According to DFT (PBE), indium antimonide (at p = 4 GPa) has an a-axis lattice constant of 6.449 Å, a ρ_calc of 5.859 g/cm^3, an average nearest-neighbor distance of 2.792 Å, a minimum first-shell distance around In of 2.792 Å, a longest In bond length in the first coordination shell of 2.792 Å and a change in cell volume of -8.400 %. Measurements on InSb (cubic, F-43m) at ambient pressure find a = 6.48 Å. Measurements on InSb (zincblende, F-43m) at ambient pressure find a density of 5.7751 g/cm³ (300 K). According to DFT (PBE), BaPbTi2O6 (space group Fm-3m) has a formation energy per atom of -2.7 eV per atom. At the DFT (PBE) level, rhombohedral Ti2PtNiSn2 (space group R3m) (remark: doubtful: it includes the strain energy of another functional's geometry) shows a formation energy per atom of -0.6 eV per atom. At the PW91 level, YSc2N3 (space group I4/mmm) shows a bulk elastic modulus of 174 GPa. At the DFT (LDA) level, CdMnTe2 (space group R3m) (remark: not the ground state) shows an atomic volume of 32 Å3/atom. At the GW (G0W0@PBE) level, rhombohedral CdSnS2 (space group R3m) shows a calculated lowest direct band-gap energy E_dir of 1.257 eV. According to PBE+D3(BJ), orthorhombic Al2Se2ClBr (space group Pmm2) ((001)-plane biaxial strain: +2.4%, cell clamped out of plane) (remark: without LO-TO splitting) has a maximum zone-center phonon frequency (no LO-TO splitting) of 371 cm⁻¹. At the optB88-vdW level, an ultrathin sheet of Ti2Sn2S7Se (uniaxial Δa/a_0 = +3.2%, with a the shortest lattice vector) shows an electron work function of 6.3 eV. At the DFT (PBEsol) level, hexagonal LiHf5 (space group P-62m) shows a formation energy per atom of 0.2 eV per atom. At the SevenNet-l3i5 (machine-learned potential) level, orthorhombic manganese disulfide (space group Pnnm) (uniaxial [100] strain of -1.5%) shows an atomic volume of 14 Å3/atom. When unstrained MnS2 (Pa-3) is measured, the volume is 18.76 Å³/atom (diffraction). According to DFT (PBEsol), tetragonal LiBSiSe4 (space group I-4) has a second-order elastic constant C13 of 34.36 GPa, a second-order elastic constant C33 of 52.37 GPa, a second-order elastic constant C44 of 29.49 GPa, a Poisson's ratio (Hill) of 0.287, a v_L (polycrystal) of 3.987 km/s and a transverse elastic wave velocity in the polycrystal of 2.178 km/s. At the DFT (LDA) level, rhombohedral bismuth telluride (space group R-3m) shows a bulk elastic modulus of 50 GPa. In experiments on it, the bulk modulus is 28.1 GPa (powder, equation-of-state fit below 3.2 GPa). According to AM05, orthorhombic yttrium chromite (remark: not the ground state) has a net spin moment of 0.6 μB/atom. At the DFT (PBEsol) level, trigonal Cu2GaAlO4 (space group P-3m1) (uniaxial [11-20] strain of -1%) (remark: doubtful) shows a hole eff. mass (directional harmonic avg.) of 2.421 m_e. At the WC level, Pd (space group Fm-3m) shows an atomic volume of 15 Å3/atom. In experiments on Pd (Fm-3m), the volume is 14.71 Å³/atom (diffraction). According to PBE+D3, orthorhombic SnSiO4 (space group Cmmm) (uniaxial [100] strain of -0.8%) has a strain energy per atom of 0.780 meV/atom and an axial stress under uniaxial loading (tensile positive) of -3.033 GPa. At the DFT (PBEsol) level, rhombohedral Ga6AlN3As4 (space group R3m) ((0001)-plane biaxial strain: +2%, cell clamped out of plane) shows a strain energy per atom of 8.389 meV/atom and a mean in-plane normal stress in the tension-positive convention of 3.709 GPa. According to vdW-DF-cx, WNbAlN3 (space group P-6) has an electronic DOS in a window of about ±0.4 eV centered on the Fermi energy of 0.261 states/eV per atom. According to PET-MAD-S 1.6 (machine-learned potential), monoclinic GeSi9C4 (space group Cm) has a minimum optical phonon frequency ω_min at the Γ point (imaginary modes negative) of 140.0 cm⁻¹. According to DFT (LDA), β-indium sulfide ((001)-plane biaxial strain: -1.5%, cell clamped out of plane) has an average nearest-neighbor distance of 2.480 Å, a minimum first-shell distance around In of 2.436 Å and a longest In bond length in the first coordination shell of 2.640 Å. At the DFT (PBEsol) level, CdZnSSe (space group P3m1) (on the lattice of HgZnSSe) shows a second-order elastic constant C33 of 109.0 GPa, a second-order elastic constant C44 of 18.33 GPa, a Poisson's ratio (Hill) of 0.336, a v_L (polycrystal) of 4.192 km/s, a transverse elastic wave velocity in the polycrystal of 2.084 km/s and a Debye temperature from elastic wave velocities of 241.8 K. According to DFT (PBEsol), trigonal ScAlN2 (space group P3m1) has an a-axis lattice constant of 3.327 Å, a c lattice constant of 5.118 Å, a ρ_calc of 3.383 g/cm^3 and an average nearest-neighbor distance of 1.940 Å. According to HSE06@PBE, hexagonal In2GaAlS6 (space group P-6m2) has a calculated energy gap of 1.0 eV. At the MACE-MPA-0 (machine-learned potential) level, monoclinic InGaAsBi (space group Cm) shows a minimum optical phonon frequency ω_min at the Γ point (imaginary modes negative) of 32.71 cm⁻¹. At the DFT (r2SCAN) level, trigonal Hf2ZrSe4Te2 (space group P3m1) (-1% isotropic strain within the (0001) plane) shows an electronic DOS in a window of about ±0.2 eV centered on the Fermi energy of 0.176 states/eV per atom. At the DFT (r2SCAN) level, monoclinic GeSiO4 (space group P2_1/c) (remark: doubtful) shows a hole eff. mass (directional harmonic avg.) of 1.461 m_e. At the PET-OMAD-S (machine-learned potential) level, rhombohedral In4PAs3 (space group R3m) (at p = 2 GPa) shows an atomic volume of 27 Å3/atom. According to PBEsol+D3(BJ), cubic Au3Cu (space group Pm-3m) (+1.5% isotropic strain within the (001) plane) has an electronic DOS in a window of about ±0.2 eV centered on the Fermi energy of 0.241 states/eV per atom, a mean Fermi velocity ⟨v_F⟩ of 9.086 10⁵ m/s, a strain energy per atom of 2.246 meV/atom and a mean in-plane normal stress in the tension-positive convention of 1.709 GPa. According to DFT (PBE), orthorhombic Ga4P2AsSb (space group Pmm2) (+1% isotropic strain within the (100) plane) has a longest P bond length in the first coordination shell of 2.453 Å and a relative change in the (100) interplanar spacing of -0.472 %. At the DFT (PBEsol) level, monoclinic Fe3PdNi2 (space group C2/m) (-2% isotropic strain within the (001) plane) shows a longest Pd bond length in the first coordination shell of 2.653 Å and a relative change in the (001) interplanar spacing of 2.049 %. At the DFT (r2SCAN) level, orthorhombic Pb2ZrGeO6 (space group Amm2) (-3.6% isotropic strain within the (100) plane) shows a calculated lowest direct band-gap energy E_dir of 2.779 eV. At the PBE+D3(BJ) level, trigonal NbWS3Se (space group P3m1) (-1.6% isotropic strain within the (0001) plane) shows an a-axis lattice constant of 3.203 Å, a c lattice constant of 12.16 Å, a ρ_calc of 6.945 g/cm^3, an average nearest-neighbor distance of 2.446 Å, a minimum first-shell distance around S of 2.406 Å and a longest S bond length in the first coordination shell of 2.446 Å.